Simulation summary

zinc-blende GaSb was studied in PET-OMAD-S (machine-learned potential), where its shear modulus (Hill average) equals 26.31 GPa, its Young's modulus (Hill average) equals 66.75 GPa, its elastic constant C11 equals 71.02 GPa, its elastic constant C12 equals 36.56 GPa, its elastic constant C44 equals 34.95 GPa and its Poisson's ratio (Hill average) equals 0.268. Experimentally, GaSb (F-43m) has a shear modulus of 35.4 GPa (zincblende, isotropic polycrystal average), a Young's modulus of 85 GPa (polycrystal, 298 K), a C11 of 88.4 GPa (cubic, single crystal), a C12 of 40.3 GPa (at 298 K, from ultrasonic wave velocities), a C44 of 43.3 GPa (single crystal, 298 K, adiabatic) and a Poisson's ratio of 0.248 (isotropic average of measured elastic constants). Within DFT-PBEsol, cubic SZn (+1.5% [111] uniaxial strain, lateral dimensions fixed) is found to have a mean distance to the nearest neighbour of 2.327 Å, a shortest distance from Zn to its first shell of neighbours of 2.327 Å and a longest distance from Zn to its first shell of neighbours of 2.335 Å.